{"compound": "NaAgO", "space_group": "F-43m", "system": "+1% biaxial strain in the (001) plane", "method": "PET-MAD-S 1.6 (machine-learned potential)", "E(ε) − E(0) [meV atom⁻¹]": 1.357, "average in-plane normal stress (+ tensile, − compressive) [GPa]": 1.477}
{"compound": "CdI2-type HfS2", "system": "+2% uniaxial deformation along [1-100], cell otherwise fixed", "method": "GW (G0W0 from PBEsol)", "theoretical VBM–CBM gap [eV]": 1.74, "observed": "unstrained HfS2 (P-3m1): band gap 1.96 eV"}
{"compound": "weberite-type Y3TaO7", "space_group": "#20", "method": "DFT-PBEsol", "unit-cell parameter a [angstrom]": 7.465, "b lattice parameter [angstrom]": 10.44, "length of lattice vector c [angstrom]": 7.399, "mass per unit volume [g/cm^3]": 6.448, "mean distance to the closest neighbouring atom [angstrom]": 2.088, "shortest Ta–neighbor distance in the first coordination shell [angstrom]": 1.928, "observed": "a = 7.424, b = 10.476, c = 7.452 Å (diffraction, on the paper's own axes)"}
{"compound": "monoclinic Ge2SiN4", "space_group": "#9", "system": "uniaxial [010] strain of -3%", "method": "r²SCAN+D3(BJ)-ATM", "electron effective mass [m₀]": 0.32}
{"compound": "trigonal GaSc2N3", "space_group": "#164", "method": "mBJ", "theoretical VBM–CBM gap [eV]": 1.80}
{"compound": "trigonal MgAl2SnO6", "space_group": "#164", "system": "(0001)-plane biaxial strain: -2%", "method": "PBE+D3(BJ)", "atomic volume [A^3/atom]": 11.1}
{"compound": "ZrTi2Nb2N5", "space_group": "R3m", "method": "DFT-r2SCAN", "unit-cell parameter a [angstrom]": 3.087, "length of lattice vector c [angstrom]": 38.22, "mass per unit volume [g/cm^3]": 6.992, "mean distance to the closest neighbouring atom [angstrom]": 2.175}
{"compound": "IrLi3N", "space_group": "Pm-3m", "method": "DFT-PBE", "net magnetization [μ_B/atom]": 0.28}
{"compound": "tetragonal Sr2TiVO6", "space_group": "#123", "system": "(100)-plane biaxial strain: +0.8%", "method": "MACE-MPA-0 (machine-learned potential)", "E(ε) − E(0) [meV atom⁻¹]": 1.572, "average in-plane normal stress (+ tensile, − compressive) [GPa]": 2.565}
{"compound": "monoclinic Cd5S4Se", "space_group": "#8", "method": "vdW-DF-cx", "remark": "doubtful: it includes the strain energy of another functional's geometry", "heat of formation [eV atom⁻¹]": -0.64}
{"compound": "trigonal Ge5Si3", "space_group": "#156", "method": "MACE-MPA-0 (machine-learned potential)", "atomic volume [A^3/atom]": 22.2}
{"compound": "Mn3Co2IrGe6", "space_group": "Cmmm", "method": "DFT-PBEsol", "unit-cell parameter a [angstrom]": 5.019, "b lattice parameter [angstrom]": 8.836, "length of lattice vector c [angstrom]": 7.872, "mass per unit volume [g/cm^3]": 8.664, "mean distance to the closest neighbouring atom [angstrom]": 2.449}
{"compound": "tetragonal NbN", "space_group": "#109", "method": "DFT-PBEsol", "c33 [GPa]": 654.4, "c44 [GPa]": 227.8, "Poisson's ratio (Voigt–Reuss–Hill average)": 0.204, "longitudinal sound speed in the polycrystalline material [km s⁻¹]": 8.981, "polycrystalline transverse sound velocity [km s⁻¹]": 5.475, "elastic Debye temperature θ_D [K]": 818.3, "observed": "NbN (hexagonal epsilon-NbN, P63/mmc): Poisson's ratio 0.272 (ceramic, 300 K, ultrasonic interferometry), longitudinal speed of sound 8.77 km/s (ceramic, 300 K, ultrasonic interferometry), transverse speed of sound 4.91 km/s (ceramic, 300 K, ultrasonic interferometry); NbN (phase not stated): Debye temperature 309 K"}
{"compound": "hexagonal AlB5N6", "space_group": "#187", "method": "r²SCAN+rVV10", "theoretical E_g (direct) [eV]": 3.216}
{"compound": "rhombohedral SnCdSeTe", "space_group": "#160", "system": "cell parameters taken from SnGeSeTe", "method": "vdW-DF-cx", "N(E) within ~0.2 eV of E_F [states/eV per atom]": 0.139}
{"compound": "cubic Cs2PtAuF6", "space_group": "#225", "method": "CHGNet 0.3.0 (machine-learned potential)", "bulk modulus B_0 [GPa]": 41}